Calculated properties

At the DFT (r2SCAN) level, NaBaTeF (space group P4/nmm, no. 129) shows a theoretical energy band gap of 3.20 eV.
At the DFT (r2SCAN) level, SrCr4Se8 (space group R-3m, no. 166) (moments aligned ferromagnetically) shows a unit cell dimension a of 7.154 Å, a cell length c of 22.27 Å, a ρ of 4.679 g cm⁻³ and a ⟨d_NN⟩ of 2.554 Å.
At the v2-sregTM level, MnSn2 (space group I4/mcm) (+2.4% uniaxial strain along [001], other dimensions held) shows a density of states within about 0.2 eV of the Fermi energy of 0.515 states/eV per atom, a spin polarisation of the electronic states near the Fermi level of -21.95 % and a highest spin moment of any atom of 2.462 μ_B. When unstrained MnSn2 (I4/mcm) is measured, the ordered moment is 2.33 μB (for Mn).
According to r2SCAN+SOC, BaAg2AlSe4 (space group I-42m, no. 121) has a ΔE_f of -1.01 eV atom⁻¹.
At the hybrid DFT (HSE06) level, H4NiO2F2 (space group C2/m) shows a net spin moment of 0.22 μB/atom.
According to PET-OMAD-S (machine-learned potential), CaPt6B2 (space group P6/mmm, no. 191) has a C44 of 10.40 GPa and a ν_VRH of 0.398.
At the hybrid DFT (HSE06) level, manganese disulphide (space group P63mc, no. 186) shows a highest spin moment of any atom of 3.373 μ_B. As measured, MnS2 (pyrite, Pa-3) has an ordered moment of 5 μB (for Mn).
At the MACE-MPA-0 (machine-learned potential) level, TiAgB (space group P-3m1, no. 164) shows a C44 of 42.33 GPa, a ν_VRH of 0.281, a longitudinal wave velocity of the polycrystalline aggregate of 5.422 km/s, an aggregate shear-wave velocity V_S of 2.993 km/s and a Debye temperature derived from elastic moduli of 419.8 K.
According to DFT (LDA), a sheet of BiSb3SeTe5 (remark: doubtful) has a valence band maximum below the vacuum level of 5.32 eV.
According to r2SCAN+D3(BJ), C18H10Br2O2S2 (space group P21/c) has a mean first-shell distance at the Br site of 1.887 Å.
According to PET-MAD-S 1.6+D3(BJ) (machine-learned potential), Ga7AlTe2Se6 (space group P3m1, no. 156) (+2% uniaxial strain parallel to [1-100]) has a cell volume per atom of 26.1 Å^3/atom.
According to rVV10, C10H14O4Pt (space group P-1, no. 2) (biaxially strained by +1% in the (001) plane) has an average electron effective mass of 3.14 m_e.
At the HSE06+D3(BJ) level, C3H6N6O5 (space group P21/c) (at 6 GPa) shows a theoretical smallest direct gap of 3.029 eV and a hole effective mass m_h* harmonically averaged over directions of 4.022 m_e.
According to DD-r2SCANH, zinc metasilicate (space group Ibam, no. 72) (-1% uniaxial strain parallel to [001]) has a theoretical smallest direct gap of 7.999 eV.
At the DD-RSH-CAM level, polar orthorhombic zirconium(IV) oxide shows a theoretical smallest direct gap of 6.652 eV. Experiment gives ZrO2 (monoclinic, P21/c) a smallest direct gap of 5.3 eV (electron energy loss spectroscopy).
According to OFR2, CeAu2Ga2 (space group I4/mmm) has a density of states within about 0.2 eV of the Fermi energy of 0.879 states/eV per atom, a spin polarisation of the electronic states near the Fermi level of 39.32 % and a highest spin moment of any atom of 0.858 μ_B.